DFT results

Task: estimate the hybrid DFT (HSE06) result for ClO2F in P1.
Answer: calculated band-gap energy 5.40 eV

Q: What does DFT (r2SCAN) give for La₄O₅Te in No. 82?
A: The calculated band-gap energy is 2.33 eV.

Task: estimate the DFT (r2SCAN) result for RbIrF₅ in No. 123.
Answer: calculated band-gap energy 0.55 eV

Task: estimate the DFT (r2SCAN) result for Rh₂Tl₃ in No. 140.
Answer: calculated band-gap energy 0.00 eV

Task: estimate the hybrid DFT (HSE06) result for NaReO4 in I41/a.
Answer: calculated band-gap energy 5.05 eV

Q: What does hybrid DFT (HSE06) give for CsRbSe in No. 76?
A: The calculated band-gap energy is 2.22 eV.

Q: What does DD-r²SCANH with spin-orbit coupling give for KNbS₂ in No. 194?
A: The calculated band-gap energy is 1.54 eV.

Task: estimate the DD-r²SCANH with spin-orbit coupling result for Ba₄InNbO₈ in No. 65.
Answer: calculated band-gap energy 5.50 eV

Q: What does r²SCAN+rVV10 give for MgAl₂S₄ in No. 31?
A: The calculated band-gap energy is 3.69 eV.
Experimentally, MgAl2S4 (Pnma) has a band gap of 4.33 eV (single crystal, 13 K, optical absorption).

Q: What does r²SCAN+rVV10 give for LaAuSn in P63mc?
A: The calculated band-gap energy is 0.00 eV.

Q: What does hybrid DFT (HSE06) give for 4H-SiC in P63mc?
A: The calculated band-gap energy is 3.14 eV.
In experiments on it, the band gap is 3.26 eV (4H, indirect).

Q: What does hybrid DFT (HSE06) give for AgBa₂TaO₆ in No. 225?
A: The calculated band-gap energy is 1.69 eV.

Task: estimate the DFT (r2SCAN) result for ReMn6Ge in Fm-3m.
Answer: calculated band-gap energy 0.00 eV

Task: estimate the hybrid DFT (HSE06) result for Pb₂Cl₃F in No. 65.
Answer: calculated band-gap energy 4.45 eV

Q: What does hybrid DFT (HSE06) give for MnPd₂F₆ in No. 136?
A: The calculated band-gap energy is 2.64 eV.

Q: What does DFT-PBE give for Cs₂Se in No. 225?
A: The calculated band-gap energy is 1.79 eV.

Q: What does r²SCAN+U give for LiNi₃O₄ in No. 214?
A: The calculated band-gap energy is 0.00 eV.

Task: estimate the r²SCAN+rVV10 result for Tl₆GeI₁₀ in No. 163.
Answer: calculated band-gap energy 1.06 eV

Task: estimate the DFT (r2SCAN) result for CaY2Ni2Si4 in I41/amd.
Answer: calculated band-gap energy 0.00 eV

Task: estimate the hybrid DFT (HSE06) result for TlLuS₂ in No. 164.
Answer: calculated band-gap energy 1.18 eV

Q: What does DFT (r2SCAN) give for Os₂O₅ in No. 15?
A: The calculated band-gap energy is 0.06 eV.

Task: estimate the DFT-PBE result for Sm₂RhPd₃In₂ in No. 224 (remark: 4f levels left out).
Answer: calculated band-gap energy 0.00 eV

Q: What does hybrid DFT (HSE06) give for P₂O₂F₄ in No. 2?
A: The calculated band-gap energy is 6.83 eV.

Q: What does DFT-PBE give for ZrRuTe in No. 216?
A: The calculated band-gap energy is 0.89 eV.

Task: estimate the DD-r²SCANH with spin-orbit coupling result for SrLaO2I in Cmcm.
Answer: calculated band-gap energy 5.40 eV

Task: estimate the DFT (r2SCAN) result for KFe₂S₄ in No. 87.
Answer: calculated band-gap energy 0.00 eV

Task: estimate the DFT-PBE result for CaMg₂Al₂N₄ in No. 83.
Answer: calculated band-gap energy 2.30 eV

Q: What does DD-r²SCANH with spin-orbit coupling give for LuYO2I2 in R3m?
A: The calculated band-gap energy is 3.48 eV.

Task: estimate the r²SCAN+rVV10 result for Rb₂TiSb₂S₆ in No. 148.
Answer: calculated band-gap energy 1.23 eV

Task: estimate the DFT (r2SCAN) result for Yb₂U₇O₃N₆ in No. 139.
Answer: calculated band-gap energy 0.00 eV

Task: estimate the hybrid DFT (HSE06) result for Be(NH₂)Br in No. 20.
Answer: calculated band-gap energy 6.34 eV

Task: estimate the hybrid DFT (HSE06) result for YScSnI₂ in No. 10.
Answer: calculated band-gap energy 0.20 eV